First-principles data

DFT (r2SCAN) run on (001) face-centered cubic Ru surface, 16.9 Å thin film finished: calculated band gap = 0.00 eV [measured: bulk Ru (P63/mmc): band gap = 0 eV (a metal, no gap)]